Simulation summary

At the r2SCAN+rVV10 level, Ta2GeSi3 (C2) (remark: doubtful: it includes the strain energy of another functional's geometry) shows an enthalpy of formation of -0.35 eV/atom.
According to r²SCAN, RhNaRb2I4Br2 (#12) (at 2 GPa) has a static dielectric constant κ of 8.4.
According to GGA-PBEsol, Lu2GeMoO8 (I-4) has an effective mass of electrons of 2.80 m₀.
At the r²SCAN level, YInNa2I6 (#146) shows a lowest zone-centre optic mode frequency (negative when imaginary) of 31.42 1/cm.
According to HSE, IrPdO4 (Cmmm) (+1.5% biaxial strain in the (001) plane) has a lowest zone-centre optic mode frequency (negative when imaginary) of 69.36 1/cm.
At the r2SCAN-L level, RuMgO4 (#30) (+0.8% biaxial strain in the (001) plane) shows an atomic volume of 10.6 Å^3/atom.
According to HSE, SnZnP2 (#115) has a computed E_g (direct) of 1.400 eV. In the lab, SnZnP2 (chalcopyrite, I-42d) shows a band gap of 1.45 eV (300 K, direct, undoped).
At the GW (G0W0@HSE06) level, CdI2-type SnSe2 shows a computed E_g (direct) of 2.073 eV. Experiment gives it a smallest direct gap of 1.62 eV (optical measurement).
At the r²SCAN level, In5P2As3 (I-4m2) shows a density of 5.224 g/cc, an average nearest-neighbor distance ⟨d_NN⟩ of 2.604 angstrom, a unit-cell edge length a of 4.265 angstrom, a c-axis lattice parameter of 30.09 angstrom and an average In-site bond length (4 nearest neighbors) of 2.610 angstrom.
At the r²SCAN level, GaAlB2N4 (R3m) shows an enthalpy of formation of -0.88 eV/atom.
According to r²SCAN, Ga4SnSb2Te (I-42m) (at 4 GPa) has a lowest zone-centre optic mode frequency (negative when imaginary) of 46.92 1/cm.
According to PET-OMAD-S (machine-learned potential), Au4Ca3SrSb4 (#42) has an enthalpy of formation of -0.79 eV/atom.